Computed values

[r2SCAN] orthorhombic Bi2Co2Ga2O9 (Pbam): net magnetic moment = 0.00 μB/atom
[PBEsol] DyHf2Zr (Pmm2): net magnetic moment = 1.20 μB/atom
[PBEsol] hexagonal Ti3Co3SiGe2 (P-62c): net magnetic moment = 0.00 μB/atom
[r2SCAN] monoclinic Li2MnV3O10 (Pm): net magnetic moment = 0.25 μB/atom
[MS2] gamma-HMnO2 (P21/c), at 4 GPa: net magnetic moment = 0.00 μB/atom
[PBEsol] cubic Laves phase GdPt2: net magnetic moment = 0.00 μB/atom; vs experiment: net moment = 2.33 μB/atom (roughly, by magnetic measurements)
[PBE+U] tetragonal K5Fe3O6 (I-42d): net magnetic moment = 0.21 μB/atom
[PBE] Ca2CrO4 (I4/mmm), +3% biaxial strain in the (001) plane: net magnetic moment = 0.29 μB/atom